| Compound | Symmetry | Case | Method | Remark | Result | lab value |
|---|---|---|---|---|---|---|
| O2Ti-B | - | -0.5% uniaxial strain along [100] | HSE06 | - | calculated smallest direct gap 4.558 eV | unstrained O2Ti (anatase, I41/amd): smallest direct gap 3.98 eV (experiment quoted from earlier work) |
| monoclinic C2H4O2SSe | Pc | -1% uniaxial strain along [010] | rVV10 | - | calculated smallest direct gap 2.993 eV | - |
| rhombohedral H3Li3O3W | R3 | - | HSE06 | - | calculated smallest direct gap 4.940 eV | - |
| monoclinic C8H6Se2 | P2_1/c | at 4 GPa | HSE06+D3 | - | calculated smallest direct gap 3.202 eV; hole mass (harmonic mean over directions) 1.518 m_e | - |
| tetragonal CuF2LiPb2S2 | P-4m2 | - | HSE12 | - | calculated smallest direct gap 2.227 eV | - |
| orthorhombic SSe3Zn4 | Pmn2_1 | - | DD-RSH-CAM | - | calculated smallest direct gap 3.124 eV | - |
| triclinic C6H10Cl4N4Pt | P-1 | at 1.5 GPa | optB88-vdW | - | calculated smallest direct gap 2.348 eV | - |
| monoclinic F4Ge | C2/c | +2% biaxial strain in the (010) plane | DD-r²SCANH | - | calculated smallest direct gap 13.24 eV | - |
| Al2O4Zn spinel | - | +3% shear strain between [001] and [110] | PBEsol | - | calculated smallest direct gap 3.833 eV | - |
| Cs2NiIClBr2 | Pm | - | HSE06 | - | calculated smallest direct gap 2.858 eV; shear modulus (Hill average) 5.09 GPa; Young's modulus (Hill average) 12.67 GPa; Poisson's ratio (Hill average) 0.245; longitudinal speed of sound in a polycrystal 2.071 km/s; transverse speed of sound in a polycrystal 1.203 km/s | - |
| trigonal Ba2GaO8Sc3 | P3 | on the lattice of Ba2Al3GaO8 | HSE06 | - | calculated smallest direct gap 5.236 eV | - |
| hexagonal CsKPdSi2 | P-6m2 | - | HSE12 | - | calculated smallest direct gap 1.170 eV | - |
| InGaS2Se | Cmc21 | - | HSE06+D3(BJ) | - | calculated smallest direct gap 2.569 eV; median energy of the optical transitions 6.382 eV | - |
| C10H7Cl2NO3S | P-1 | - | HSE06+D3 | - | calculated smallest direct gap 3.904 eV | - |
| rhombohedral N | R-3c | at 2 GPa | GW (G0W0@HSE06) | - | calculated smallest direct gap 13.06 eV | N2 (Pa-3): optical gap 8.5 eV (film, 6 K, VUV absorption) |
| rhombohedral As6Ga7Sb | R3m | - | r²SCAN | doubtful: the gap is so narrow that the bands may be crossed or inverted | calculated smallest direct gap 0.038 eV | - |
| rhombohedral CdHgTe2 | R3m | on the lattice of PbCdTe2 | PBEsol | doubtful: the gap is so narrow that the bands may be crossed or inverted | calculated smallest direct gap 0.056 eV | - |
| BiAlCl6 | R-3 | - | HSE06 | - | calculated smallest direct gap 4.440 eV; shear modulus (Hill average) 18.99 GPa; Young's modulus (Hill average) 45.60 GPa; elastic constant C11 45.65 GPa; elastic constant C12 4.09 GPa; elastic constant C13 19.86 GPa | - |
| monoclinic In4S4Si | Cc | +1% uniaxial strain along [010] | GW (G0W0@PBEsol) | - | calculated smallest direct gap 0.966 eV | - |
| rhombohedral CaHfS3 | R-3 | - | vdW-DF2 | - | calculated smallest direct gap 2.396 eV | - |
| trigonal S7Se3SnZr4 | P3m1 | - | HSE06+D3(BJ) | - | calculated smallest direct gap 1.835 eV | - |
| monoclinic BiGaS3Se2Sn2 | Cm | - | HSE06 | - | calculated smallest direct gap 1.242 eV; median energy of the optical transitions 3.257 eV | - |
| triclinic Ba7Li2O40P12Sn2 | P-1 | - | RS-DDH | - | calculated smallest direct gap 6.788 eV | - |
| triclinic Ag4In4S3Se5 | P1 | - | sX-LDA | - | calculated smallest direct gap 1.163 eV | - |